LDA run on β-MgCl2 (P-3m1), neutral Mg vacancy, under +1% of biaxial strain in the (0001) plane, 72-atom cell finished: net spin magnetic moment per cell = 1.995 Bohr magnetons, largest atomic spin magnetic moment = 0.270 Bohr magnetons
GGA-PBEsol run on HfZrAs4 (Pmn21), (100) surface, 3.7 Å film finished: average nearest-neighbor distance = 2.559 angstrom, film thickness measured between the outermost atomic centers = 2.482 angstrom, shortest nearest-neighbor distance = 2.488 angstrom
PET-OMAD-S (machine-learned potential) run on chalcopyrite CuGaSe2 (I-42d), (110) surface, 4.0 Å film finished: γ_surf = 0.4 J/m2
MACE-MPA-0 (machine-learned potential) run on Mg2GaVP4 (I-4), neutral Ga antisite on the vanadium site (Ga_V), 32-atom cell, from the pure elements finished: formation enthalpy = -0.1 eV
GGA-PBEsol run on Ni2SiGe (Pmc21) finished: a = 3.393 angstrom, b-axis length = 5.640 angstrom, unit cell dimension c = 5.226 angstrom, theoretical density = 7.242 g cm⁻³, average nearest-neighbor distance = 2.294 angstrom, shortest nearest-neighbor distance = 2.270 angstrom
MACE-MPA-0 (machine-learned potential) run on RuNiCu3 (I4mm) finished: elastic constant C44 = 101.4 GPa, VRH Poisson's ratio = 0.334, speed of sound (longitudinal, polycrystalline) = 5.078 km s⁻¹, polycrystalline transverse sound velocity = 2.538 km s⁻¹, elastic-constant Debye temperature TD = 368.4 K
GGA-PBE run on InZrCN (P4/mmm), (110) surface, 9.3 Å film finished: γ_surf = 0.8 J/m2
GGA-PBE run on HfZrO4 (Pc), (010) surface, 10.5 Å film (remark: doubtful: the cells may differ in a second way, such as a distortion that only some of them made, so their differences needn't come from the stated change) finished: VBM depth below vacuum = 7.3 eV
PET-OMAD-S (machine-learned potential) run on hexagonal Na3Bi (P63/mmc) finished: enthalpy of formation = -0.4 eV/atom [experimental value: formation enthalpy -180 kJ/mol (powder, experimental enthalpy quoted from thermochemical tables)]
GGA-PBE run on Sc2In2AlN5 (C2/m), (100) surface, 13.7 Å film (remark: doubtful: it includes the strain energy of another functional's geometry) finished: γ_surf = 2.4 J/m2
GGA-PBEsol run on GeFe2O4 (Fd-3m), neutral Ge monovacancy (V_Ge), 28-atom cell finished: mean outward NN displacement Δr around the defect = 0.256 angstrom, largest displacement of a host atom = 0.257 angstrom
GGA-PBE run on δ-TiH2 (Fm-3m), N incorporated on the H sublattice (N_H), 1 in 16 finished: a = 4.477 angstrom, doped-site bond distance d_avg, averaged over the 4 nearest neighbours = 1.919 angstrom, atomic volume change ΔΩ/Ω0 = 3.752 %
optB86b-vdW run on Mg3Cd, (0001) film, about 10 Å thick, with Au for the outermost Cd (remark: doubtful) finished: density of states N(E) averaged over approximately EF ± 0.2 eV = 0.422 states/eV per atom
revPBE run on wurtzite AlAs (P63mc) finished: calculated minimum direct band gap = 1.925 eV [experimental value: AlAs (F-43m): smallest direct gap 2.9 eV (300 K)]
r2SCAN+D4 run on Cd2MgHgS2Te2 (Cm) finished: electron effective mass = 0.13 m₀
GGA-PBEsol run on tiemannite (HgSe), (110) surface, 13.1 Å film finished: VBM depth below vacuum = 5.2 eV [experimental value: HgSe (F-43m): ionisation energy 5.8 eV (photoelectric threshold)]
GGA-PBEsol run on GaNbO4 (Cmmm) finished: calculated bandgap energy = 1.6 eV
optB88-vdW run on Pt2GeSi (Pmn21), (100) surface, 7.3 Å film finished: work function Φ = 5.0 eV
GGA-PBE run on Al3GaN4 (P3m1) (remark: doubtful: it includes the strain energy of another functional's geometry) finished: enthalpy of formation = -1.1 eV/atom
LDA run on Cu, (110) film, about 10 Å thick, with Fe for the outermost Cu finished: net magnetic moment μ = 0.8 μB/atom
GGA-PBE run on MgCd4S4Te (I-4m2) finished: enthalpy of formation = -0.7 eV/atom
rev-vdW-DF2 run on SnPb3O4 (I4mm) finished: electron effective mass = 0.32 m₀
HSE run on Si3Ge2Sn (Imm2), (100) surface, 8.0 Å film, hydrogen-capped finished: calculated bandgap energy = 1.6 eV
GGA-PBE run on GeSiO4 (Cc), (010) surface, 13.3 Å film finished: electron affinity χ = 5.4 eV
AM05 run on GeTiO4 (P-421m), Nb incorporated on the Ti sublattice (Nb_Ti), 1 in 4 (remark: doubtful: it includes the strain energy of another functional's geometry) finished: substitution energy E_sub = 1.8 eV
GGA-PBEsol run on KGdO2 (R-3m) finished: calculated bandgap energy = 3.1 eV
PBE+D3(BJ) run on Bi2BrI5 (Cm), sheet, 2 layers finished: average nearest-neighbor distance = 3.022 angstrom, thickness between the outermost atoms = 10.61 angstrom, average interlayer distance d = 6.905 angstrom
r²SCAN run on Tl2O, F substituting for O in a sheet, 1 in 12 finished: a = 3.515 angstrom, thickness between the outermost atoms = 3.173 angstrom, doped-site bond distance d_avg, averaged over the 6 nearest neighbours = 2.665 angstrom, per-atom area change ΔA/A0 = -0.828 %
GGA-PBEsol run on YLuCl6, S incorporated on the Cl sublattice (S_Cl) in a sheet, 1 in 24 finished: VBM depth below vacuum = 7.4 eV
GGA-PBE run on Sn2GeC3N8 (Pm) finished: enthalpy of formation = 0.8 eV/atom
GGA-PBE run on Mg2TiGeO6 (R3), F incorporated on the O sublattice (F_O) (site 2 of 2), 1 in 24 finished: net spin magnetic moment per cell = 0.999 Bohr magnetons, largest atomic spin magnetic moment = 0.336 Bohr magnetons
optB86b-vdW run on WN (P3m1), under +1.2% of biaxial strain in the (0001) plane finished: density of states N(E) averaged over approximately EF ± 0.4 eV = 0.537 states/eV per atom